Formula & Symmetry & System & Method & Result & experimental value \\
\hline
Cu2O & Pn-3m & - & DFT (PBEsol) & calculated VBM–CBM gap 0.55 eV & band gap = 2.17 eV (0 K) \\
ScGaO3 & Cm, No. 8 & - & HSE03 & calculated minimum direct energy gap 4.425 eV & - \\
PbSc2ZrO6 & I-42m & - & SevenNet-l3i5 (machine-learned potential) & V/N 12.9 A^3/atom & - \\
indium monosulfide (InS) & - & free-standing 2D crystal & DFT (r2SCAN) & conduction band minimum below the vacuum level 4.41 eV & - \\
Sr3SnO4 & - & free-standing 2D crystal & hybrid DFT (HSE06) & calculated VBM–CBM gap 1.03 eV & - \\
Cd3SSeTe & P3m1, No. 156 & - & hybrid DFT (HSE06) & calculated VBM–CBM gap 0.75 eV & - \\
RuTi2 & Fm-3m, No. 225 & - & MACE-MPA-0 (machine-learned potential) & formation enthalpy -0.13 eV/atom & - \\
MgCd4Te5 & I-4m2, No. 119 & - & PET-OMat-S (machine-learned potential) & polycrystalline shear modulus in the Voigt-Reuss-Hill approximation 12.80 GPa; Young's modulus E in the Hill approximation 34.17 GPa; elastic stiffness c11 55.22 GPa; elastic stiffness c12 19.01 GPa; elastic stiffness c13 29.23 GPa; elastic stiffness c33 44.22 GPa & - \\
thallium(I) fluoride (TlF) & Fm-3m, No. 225 & - & DFT (r2SCAN) & V/N 21.5 A^3/atom & TlF (Pma2): volume = 20.52 Å³/atom (diffraction) \\
Ba2ZrTiO6 & Fm-3m & -1% biaxial strain in the (001) plane & DFT (r2SCAN) & strain energy per atom 3.111 meV atom⁻¹; mean in-plane stress σ_∥ (positive = tensile) -3.710 GPa & - \\
BeZn3Te4 & R3m & - & DFT (PBEsol) & CBM effective mass 0.11 m_e & - \\
manganese(II) telluride (MnTe) & P63/mmc, No. 194 & at 4 GPa & DFT (PBE) & magnetic moment 0.00 μB/atom & - \\
W2Si3Ge & Amm2, No. 38 & +2.4% biaxial strain in the (001) plane, other dimensions held & DFT (PBEsol) & calculated VBM–CBM gap 0.00 eV & - \\
PdNi3 & Cmmm & +0.5% uniaxial strain along [001] & DFT (PBE) & density of electronic states g(E) within roughly 0.2 eV on either side of the Fermi level 1.677 states/eV per atom; spin polarisation in the vicinity of the Fermi level -80.20 %; largest on-site spin moment 0.748 Bohr magnetons; strain energy per atom 0.166 meV atom⁻¹; axial stress under uniaxial loading (tensile positive) 0.974 GPa & - \\
HfO2 & Pca21 & - & DFT (PBE) & calculated density 10.29 g cm⁻³; nearest-neighbor distance averaged over all atoms 2.066 Å; unit cell dimension a 5.282 Å; b-axis lattice constant 5.055 Å; c-axis length 5.088 Å; shortest Hf nearest-neighbor distance 2.037 Å & HfO2 (phase not stated): density = 10.108 g/cm³ (X-ray diffraction) \\
W5Co & Cmmm, No. 65 & at 2.5 GPa & DFT (PBEsol) & V/N 14.8 A^3/atom & - \\